{"compound": "hexagonal WSeTe", "space_group": "P6̄m2", "method": "rev-vdW-DF2", "remark": "doubtful", "lattice constant c [Å]": 13.63}
{"compound": "LaCeH6", "space_group": "R-3m", "system": "-2.4% biaxial strain in the (11-20) plane", "method": "PBEsol", "lattice constant c [Å]": 18.40, "density [g/cm^3]": 6.112, "average nearest-neighbor distance [Å]": 2.254, "d_min(H–first shell) [Å]": 2.222, "maximum first-shell H–neighbour separation r_max [Å]": 2.746, "strain along the (112̄0) plane normal [%]": 1.603}
{"compound": "Cu6S4SeTe", "space_group": "P3m1", "method": "PBEsol", "remark": "doubtful", "lattice constant c [Å]": 18.84}
{"compound": "tetragonal AgO", "space_group": "I4₁/a", "system": "under biaxial strain of +1.5% in the (100) plane", "method": "PBEsol", "lattice constant c [Å]": 9.372, "density [g/cm^3]": 7.742, "average nearest-neighbor distance [Å]": 2.043, "d_min(O–first shell) [Å]": 2.025, "maximum first-shell O–neighbour separation r_max [Å]": 2.092, "strain along the (100) plane normal [%]": -2.019, "experiment": "unstrained AgO (P21/c): density = 7.5 g/cm³ (298 K); unstrained AgO (tetragonal, I41/a): a = 6.833, c = 9.122 Å (neutron powder diffraction)"}
{"compound": "tetragonal ordered Mo₀.₅W₀.₅O₃", "space_group": "P4mm", "method": "PBE", "remark": "doubtful", "lattice constant c [Å]": 4.107}
{"compound": "rhombohedral ordered W₀.₇₅Mo₀.₂₅", "space_group": "R3̄m", "system": "under biaxial strain of +3.6% in the (112̄0) plane", "method": "r²SCAN", "lattice constant c [Å]": 2.849, "density [g/cm^3]": 16.22, "average nearest-neighbor distance [Å]": 2.723, "d_min(Mo–first shell) [Å]": 2.723, "maximum first-shell Mo–neighbour separation r_max [Å]": 2.849, "strain along the (112̄0) plane normal [%]": -2.940}
{"compound": "trigonal CoNiCu", "space_group": "P3m1", "system": "under biaxial strain of -1.5% in the (101̄0) plane", "method": "LDA", "lattice constant c [Å]": 5.935, "density [g/cm^3]": 9.897, "average nearest-neighbor distance [Å]": 2.379, "d_min(Ni–first shell) [Å]": 2.370, "maximum first-shell Ni–neighbour separation r_max [Å]": 2.453, "strain along the (101̄0) plane normal [%]": 1.295}
{"compound": "trigonal ZnMn₃Te₄", "space_group": "P3̄m1", "method": "PBE", "remark": "doubtful", "lattice constant c [Å]": 12.01}
{"compound": "tetragonal Pb₂HgSn₂Te₅", "space_group": "P4mm", "system": "under biaxial strain of -1% in the (001) plane", "method": "r²SCAN", "lattice constant c [Å]": 16.08, "density [g/cm^3]": 7.938, "average nearest-neighbor distance [Å]": 3.084, "d_min(Hg–first shell) [Å]": 2.866, "maximum first-shell Hg–neighbour separation r_max [Å]": 3.156, "strain along the (001) plane normal [%]": 0.141}
{"compound": "tetragonal LuTaO₄", "space_group": "P4̄m2", "system": "6 GPa", "method": "PBEsol", "remark": "doubtful", "lattice constant c [Å]": 5.155, "average nearest-neighbor distance [Å]": 2.064, "maximum first-shell O–neighbour separation r_max [Å]": 2.508}
{"compound": "rhombohedral InPO₃", "space_group": "R3m", "system": "[112̄0] axis strained uniaxially by +0.75%", "method": "rev-vdW-DF2", "lattice constant c [Å]": 6.789, "density [g/cm^3]": 5.376, "average nearest-neighbor distance [Å]": 1.683, "d_min(P–first shell) [Å]": 1.542, "maximum first-shell P–neighbour separation r_max [Å]": 1.543, "mean lateral strain ε_lat [%]": -0.163}
{"compound": "orthorhombic CoPdF₄", "space_group": "Cmmm", "system": "under biaxial strain of +1.5% in the (001) plane", "method": "PBE", "remark": "doubtful", "lattice constant c [Å]": 3.168, "d_min(F–first shell) [Å]": 1.978}
{"compound": "hexagonal WO₃", "space_group": "P6/mmm", "system": "under biaxial strain of -2% in the (101̄0) plane", "method": "PBEsol", "lattice constant c [Å]": 3.732, "density [g/cm^3]": 6.610, "average nearest-neighbor distance [Å]": 1.882, "d_min(O–first shell) [Å]": 1.866, "maximum first-shell O–neighbour separation r_max [Å]": 1.908, "strain along the (101̄0) plane normal [%]": 0.656, "experiment": "unstrained WO3 (P21/c): density = 7.1369 g/cm³ (specific gravity); unstrained WO3 (P6/mmm): a = 7.298, c = 3.899 Å (powder, diffraction)"}
{"compound": "rhombohedral CoGe", "space_group": "R3̄m", "system": "under biaxial strain of +1% in the (112̄0) plane", "method": "PBEsol", "lattice constant c [Å]": 11.08, "density [g/cm^3]": 8.780, "average nearest-neighbor distance [Å]": 2.445, "d_min(Ge–first shell) [Å]": 2.445, "maximum first-shell Ge–neighbour separation r_max [Å]": 2.461, "strain along the (112̄0) plane normal [%]": -1.092, "experiment": "unstrained CoGe (Ni3Sn4 type, C2/m): density = 8.24 g/cm³ (pycnometric)"}
{"compound": "tetragonal ordered Ge₀.₅Si₂.₅N₄", "space_group": "I4̄", "system": "under biaxial strain of +4.5% in the (100) plane", "method": "r²SCAN", "lattice constant c [Å]": 6.825, "density [g/cm^3]": 3.755, "average nearest-neighbor distance [Å]": 1.768, "d_min(N–first shell) [Å]": 1.748, "maximum first-shell N–neighbour separation r_max [Å]": 1.871, "strain along the (100) plane normal [%]": -4.276}
{"compound": "hexagonal Ti₃Co₃Ge₂Si", "space_group": "P6̄", "system": "under biaxial strain of -0.75% in the (101̄0) plane", "method": "PBEsol", "lattice constant c [Å]": 3.701, "density [g/cm^3]": 7.017, "average nearest-neighbor distance [Å]": 2.393, "d_min(Si–first shell) [Å]": 2.286, "maximum first-shell Si–neighbour separation r_max [Å]": 2.557, "strain along the (101̄0) plane normal [%]": 0.673}